Calculated properties

Calculations on CsCu2VSe4 (Ama2) with r2SCAN+rVV10 yield a cell volume per atom of 25.9 Å3/atom.
Calculations on Na2Mo3Te3O16 (C2, no. 5) with HSE06+D3 yield a cell volume per atom of 13.5 Å3/atom. Experiment gives it a volume of 13.95 Å³/atom (153 K, diffraction).